Simulation summary

Calculations on ScAuAg (P4/mmm) with optB88-vdW yield a volume of 18.6 Å³ per atom.

With PBEsol, we obtain for FeNi (Pm-3m) a net moment of 1.73 μB per atom. Measurements on FeNi (alloy, Fm-3m) find a saturation moment per atom of 1.64 μB (magnetic induction).

Calculations on cubic TaNbNiAl intermetallic (F-43m) (same cell size and shape as TaMoNiAl) with PBEsol yield a net moment of 0.00 μB per atom.

Calculations on HT-TiPtGe (Pnma) with BLYP (remark: doubtful: it includes the strain energy of another functional's geometry) yield an energy of formation of -0.59 eV per atom.

Calculations on NaPb4Ta3O12 (Im-3m) with HSE06 yield a density of 9.708 g/cm³, a mean distance to the nearest neighbour of 2.149 Å, a lattice constant a of 8.157 Å and a mean distance from the Pb site to its 12 nearest neighbours of 2.886 Å.

With LDA, we obtain for orthorhombic copper zinc gallium telluride (Cu2ZnGaTe4) (Fmm2) a density of states within about 0.4 eV of the Fermi level of 0.420 states/eV per atom.

With HSE06, we obtain for Ga2SiSe (I-42d) (+4.5% shear strain between [100] and [001]) a mean distance to the nearest neighbour of 2.415 Å and a longest distance from Ga to its first shell of neighbours of 2.587 Å.

Calculations on rhombohedral strontium tin zirconium oxide (SrSnZr2O6) (R3) (4 GPa) with r2SCAN yield a volume of 14.1 Å³ per atom.

With HSE06+D3(BJ), we obtain for tetragonal Se (P42/mnm) (4 GPa) a calculated band gap of 0.00 eV. Measurements on Se (P3121) at ambient pressure find a band gap of 1.74 eV.

Calculations on orthorhombic CoNiAg14 intermetallic (Cmmm) with HSE06 yield a density of states within about 0.4 eV of the Fermi level of 0.272 states/eV per atom, a spin polarisation near the Fermi level of 3.00 % and a largest spin moment on one atom of 2.049 μB.

With r2SCAN, we obtain for monoclinic yttrium gallium selenide (Y3GaSe2) (C2/c) a density of states within about 0.4 eV of the Fermi level of 0.301 states/eV per atom and an energy relative to the Immm order of 7.203 meV/atom.

Calculations on rhombohedral In4Ga3N6Sb (R3m) with HSE06 (remark: doubtful: it includes the strain energy of another functional's geometry) yield an energy of formation of 0.04 eV per atom.

With HSE06, we obtain for hexagonal U2NiZnSn2 intermetallic (P-6m2) (+3% biaxial strain in (0001), no Poisson relaxation) a net moment of 1.14 μB per atom.

Calculations on trigonal yttrium lutetium nitride (YLuN2) (P-3m1) ((0001)-plane biaxial strain: -1.2%) with SCAN0 yield a calculated band gap of 1.85 eV.

Calculations on Ge5Se5S (Cm) with HSE06 (remark: doubtful: it includes the strain energy of another functional's geometry) yield an energy of formation of -0.13 eV per atom.

With HSE06, we obtain for monoclinic Co2MnNi6 intermetallic (C2/m) a density of states within about 0.2 eV of the Fermi level of 0.250 states/eV per atom, a spin polarisation near the Fermi level of -9.01 % and a largest spin moment on one atom of 4.021 μB.